DFT results

1. wurtzite CdS (P63mc), +1.5% biaxial strain in the (0001) plane, other dimensions held: PBEsol computed band gap Eg 0.9 eV; vs lab value: unstrained CdS (P63mc): band gap = 2.42 eV
2. Mo₂W₂Te₅SSe₂ (No. 8), (100) plane strained biaxially by +2.4%: optB88-vdW directionally averaged hole effective mass (harmonic mean) 1.044 mₑ
3. MnKAs (No. 129): r2SCAN largest atomic spin magnetic moment 3.946 Bohr magnetons; vs lab value: ordered moment = 4.03 μB (powder, for Mn, 14 K, neutron diffraction)
4. GaCu₂Ag₃Ni₂ (No. 47), (001) plane strained biaxially by -3%: PBE volume per atom 14 Å^3/atom
5. Ru₄HfCaGe₄ (No. 12), +3.6% shear, axes [001] and [010]: PBE mean nearest-neighbour distance 2.548 Å, d_min(Hf–first shell) 3.150 Å, maximum first-shell bond length around hafnium 3.592 Å
6. Ga₂CO (No. 156): TPSS electronic density of states near the Fermi level (within about 0.2 eV) 0.130 states/eV per atom
7. wurtzite GaSb (P63mc): PBE lowest optical phonon frequency at Γ (imaginary shown as negative) 38.24 1/cm
8. rocksalt yttrium monoarsenide, at 3 GPa: r2SCAN volume per atom 24 Å^3/atom; vs lab value: YAs (Fm-3m) at ambient pressure: volume = 24.21 Å³/atom (diffraction)
9. MnSi2 (I4/mmm): SevenNet-l3i5 (machine-learned potential) (remark: doubtful: it relaxed to a cell whose proportions differ from the given one's by over 8%) Debye temperature from elastic constants 537.8 K
10. TiHfPb₂O₆ (No. 25), (001) plane strained biaxially by +2.4%: HSE06 computed Eg (direct) 3.649 eV
11. TiMoCr2 (Fm-3m): PBE volume per atom 14 Å^3/atom
12. In₆TeSe₂S₃ (No. 8), [100] axis strained uniaxially by -1.2%: r2SCAN+D3(BJ) (remark: doubtful: it includes the strain energy of another functional's geometry) E_strain 0.408 meV/atom
13. ZrSSe, sheet, biaxial strain ε∥ = -0.8%: HSE06@PBE IP 6.1 eV
14. Al3PAs2 (P3m1), on the lattice of Ga3PAs2: HSE06 computed band gap Eg 2.2 eV
15. NbAlSr₃O₇ (No. 107): rSCAN computed Eg (direct) 0.961 eV
16. Ta2Nb2ZrMoN6 (P-6): PBEsol volume per atom 11 Å^3/atom
17. SnSrNa₂O₄ (No. 187): MACE-MPA-0 (machine-learned potential) volume per atom 17 Å^3/atom
18. wurtzite lithium iodide: CHGNet 0.3.0 (machine-learned potential) lowest optical phonon frequency at Γ (imaginary shown as negative) 20.56 1/cm
19. CSi₃O₈ (No. 5): PBEsol crystal density 2.641 g/cm3, mean nearest-neighbour distance 1.524 Å, unit-cell edge length a 6.577 Å, lattice constant b 6.567 Å, lattice constant c 6.529 Å, angle β between the conventional lattice vectors a and c 90.34 deg
20. Pb2ZrTiO6 (P4/mmm): PBEsol unit-cell edge length a 4.048 Å, lattice constant c 8.020 Å, crystal density 8.205 g/cm3, mean nearest-neighbour distance 2.140 Å, d_min(Ti–first shell) 1.909 Å, maximum first-shell bond length around titanium 2.024 Å
21. Bi4S3Te3 (Cm), +2.4% biaxial strain in the (100) plane, other dimensions held: PBE+D3(BJ) E_strain 10.15 meV/atom, average in-plane stress (tensile positive) 2.215 GPa
22. VMo2N3 (P-6m2), +0.8% biaxial strain in the (11-20) plane: PBEsol strain along the (112̄0) plane normal -0.577 %
23. Al₂PAs (No. 156), (0001) plane strained biaxially by +2%: GFN1-xTB (tight binding) volume per atom 22 Å^3/atom
24. Sn2GePb5 (P3m1), +1.5% uniaxial strain along [0001], other dimensions held: PBEsol electronic density of states near the Fermi level (within about 0.4 eV) 0.327 states/eV per atom, E_strain 1.405 meV/atom, uniaxial stress (tension positive) 0.711 GPa
25. Ti3W3Al2C4 (P3m1), on the lattice of Zr3W3Al2C4: PBEsol electronic density of states near the Fermi level (within about 0.4 eV) 0.459 states/eV per atom
26. Ga₃B₃N₅As (No. 156): PET-OMat-S (machine-learned potential) (remark: doubtful: it includes the strain energy of another functional's geometry) formation energy from the elements -0.4 eV per atom
27. CuAu-ordered InGaSb2 (P-4m2), +2.4% uniaxial strain along [100], other dimensions held: PBEsol E_strain 4.119 meV/atom, uniaxial stress (tension positive) 1.835 GPa
28. HFeSe₂ (No. 58), (100) plane strained biaxially by +4.5%: MACE-MPA-0 (machine-learned potential) volume per atom 15 Å^3/atom
29. indium mononitride: PBE volume per atom 16 Å^3/atom; vs lab value: volume = 15.39 Å³/atom (diffraction)
30. Zr2GeSiO8 (P3), -0.75% uniaxial strain along [11-20]: PBEsol directionally averaged hole effective mass (harmonic mean) 2.181 mₑ, E_strain 0.260 meV/atom, uniaxial stress (tension positive) -0.350 GPa
31. Ti₃Zr₂N₅ (No. 139), (001) plane strained biaxially by +0.75%: PET-MAD-S 1.6 (machine-learned potential) volume per atom 11 Å^3/atom
32. trilithium phosphide (No. 225): PW91 computed Eg (direct) 3.048 eV